First-principles data

Q: What does PBE give for ordered NbAs₀.₅P₀.₅ (space group Imm2, #44)?
A: The average volume per atom is 16.8 Å^3/atom.

Task: estimate the PET-OMat-S (machine-learned potential) result for MgVAsP (space group P-3m1) (4 + 4 superlattice).
Answer: average volume per atom 17.0 Å^3/atom

Task: estimate the PBE+D3(BJ) result for SSeTi (space group P3m1, #156) (3:3 superlattice).
Answer: average volume per atom 19.2 Å^3/atom

Q: What does SevenNet-l3i5 (machine-learned potential) give for AuNaORb₂ (space group P4/mmm, #123)?
A: The average volume per atom is 29.9 Å^3/atom.

Task: estimate the PET-OMAD-S (machine-learned potential) result for Ta2Nb2C2TeS (space group Pmm2) (1 + 1 superlattice).
Answer: average volume per atom 14.6 Å^3/atom

Measurements on LiNbO3 (R3c) find a volume of 10.63 Å³/atom (293 K, diffraction).
Q: What does PBEsol give for ferroelectric LiNbO₃?
A: The average volume per atom is 10.5 Å^3/atom.

Task: estimate the MACE-MPA-0 (machine-learned potential) result for AlGaHgS₄ (space group I4̄, #82) (1:1 superlattice).
Answer: average volume per atom 23.6 Å^3/atom

Task: estimate the SevenNet-l3i5 (machine-learned potential) result for ordered Al₀.₅In₀.₂₅Ga₀.₂₅P₀.₅As₀.₅ (space group R3m, #160) (2:2 superlattice).
Answer: average volume per atom 23.5 Å^3/atom